Simulation summary

Hf3NbNi2 (#42)
functional: GGA-PBEsol
remark: without LO-TO splitting
highest zone-center phonon: 261 cm⁻¹

Hf6PtAl2 (#189)
functional: PET-OMAD-S (machine-learned potential)
remark: without LO-TO splitting
highest zone-center phonon: 301 cm⁻¹

1T-titanium disulfide (#164), uniaxially strained by -2% along [11-20]
functional: HSE06+D3(BJ)
remark: without LO-TO splitting
highest zone-center phonon: 423 cm⁻¹

ordered Zn1.5Hg0.5WO4 (#1), under uniaxial strain of +2.4% in the [001] direction, other dimensions fixed
functional: r2SCAN meta-GGA
remark: without LO-TO splitting
highest zone-center phonon: 899 cm⁻¹

In4AlP3As2 (R3m)
functional: PET-MAD-S 1.6 (machine-learned potential)
remark: without LO-TO splitting
highest zone-center phonon: 433 cm⁻¹

aluminum monoxycarbide (#115)
functional: MACE-MPA-0 (machine-learned potential)
remark: without LO-TO splitting
highest zone-center phonon: 774 cm⁻¹

ordered BeHg0.5Zn0.5Se2 (#8)
functional: HSE06 hybrid DFT
remark: without LO-TO splitting
highest zone-center phonon: 520 cm⁻¹

La2Ga3Ge (#25)
functional: GGA-PBEsol
remark: without LO-TO splitting
highest zone-center phonon: 270 cm⁻¹

ordered GaBr2I0.5Cl0.5 (#8)
functional: MACE-MPA-0+D3(BJ) (machine-learned potential)
remark: without LO-TO splitting
highest zone-center phonon: 253 cm⁻¹

ordered Mg0.5Hg0.5S0.25Se0.75 (#156)
functional: HISS
remark: without LO-TO splitting
highest zone-center phonon: 356 cm⁻¹

InGa3AsSb3 (Cm), at 6 GPa
functional: r2SCAN meta-GGA
remark: without LO-TO splitting
highest zone-center phonon: 203 cm⁻¹

HfZrN2O (#107)
functional: SevenNet-0 (machine-learned potential)
remark: without LO-TO splitting
highest zone-center phonon: 670 cm⁻¹

HfAgZn (#187)
functional: GGA-PBEsol
remark: without LO-TO splitting
highest zone-center phonon: 204 cm⁻¹

Ir5Si (#65), same cell size and shape as Co5Si
functional: r2SCAN meta-GGA
remark: without LO-TO splitting
highest zone-center phonon: 471 cm⁻¹

Sc3AsS2Se4 (#8)
functional: MACE-MPA-0+D3(BJ) (machine-learned potential)
remark: without LO-TO splitting
highest zone-center phonon: 300 cm⁻¹

GaBP2 (#156)
functional: GGA-PBEsol
remark: without LO-TO splitting
highest zone-center phonon: 727 cm⁻¹

In3Al3P5Bi (#8)
functional: GGA-PBEsol
remark: without LO-TO splitting
highest zone-center phonon: 426 cm⁻¹

NaSnAs (P63mc)
functional: rev-vdW-DF2
remark: without LO-TO splitting
highest zone-center phonon: 216 cm⁻¹

ordered Mg0.75Hg0.25Te (#6), same cell size and shape as Cd3HgTe4
functional: r2SCAN meta-GGA
remark: without LO-TO splitting
highest zone-center phonon: 258 cm⁻¹

lithium indium telluride (#164), under an applied pressure of 4 GPa
functional: HSE06 hybrid DFT
remark: without LO-TO splitting
highest zone-center phonon: 288 cm⁻¹

cadmium telluride, uniaxially strained by -0.8% along [110]
functional: HSE06 hybrid DFT
remark: without LO-TO splitting
highest zone-center phonon: 137 cm⁻¹
observed: unstrained CdTe (F-43m): highest zone-centre phonon 141 cm⁻¹ (Raman scattering)

In3Al2AsSb4 (R3m)
functional: optPBE-vdW
remark: without LO-TO splitting
highest zone-center phonon: 331 cm⁻¹

beryllium selenide (#136)
functional: r2SCAN meta-GGA
remark: without LO-TO splitting
highest zone-center phonon: 566 cm⁻¹
observed: BeSe (F-43m): highest zone-centre phonon 501 cm⁻¹ (film, Raman scattering)

ScTlGeF6 (P312)
functional: r2SCAN meta-GGA
remark: without LO-TO splitting
highest zone-center phonon: 475 cm⁻¹

SrGa4O7 (#15)
functional: r2SCAN meta-GGA
remark: without LO-TO splitting
highest zone-center phonon: 829 cm⁻¹

ZnGePAs (#160)
functional: r2SCAN meta-GGA
remark: without LO-TO splitting
highest zone-center phonon: 380 cm⁻¹

Sb3As (#166)
functional: SevenNet-l3i5 (machine-learned potential)
remark: without LO-TO splitting
highest zone-center phonon: 177 cm⁻¹

YSi2TaO8 (#119)
functional: MACE-MPA-0 (machine-learned potential)
remark: without LO-TO splitting
highest zone-center phonon: 1014 cm⁻¹

ScRhCuZn (#216)
functional: GGA-PBEsol
remark: without LO-TO splitting
highest zone-center phonon: 251 cm⁻¹

TeOCl2 (#29)
functional: SevenNet-0+D3(BJ) (machine-learned potential)
remark: without LO-TO splitting
highest zone-center phonon: 668 cm⁻¹

Ac2Lu2Te5S (Cm), -2.4% biaxial strain in the (010) plane
functional: PET-MAD-S 1.6 (machine-learned potential)
remark: without LO-TO splitting
highest zone-center phonon: 216 cm⁻¹

high-pressure clinoenstatite (magnesium metasilicate) (#15), -2.25% biaxial (001) strain at constant perpendicular cell length
functional: GGA-PBEsol
remark: without LO-TO splitting
highest zone-center phonon: 1078 cm⁻¹
observed: unstrained MgSiO3 (R-3): highest zone-centre phonon 802 cm⁻¹ (powder, 293 K, Raman spectroscopy)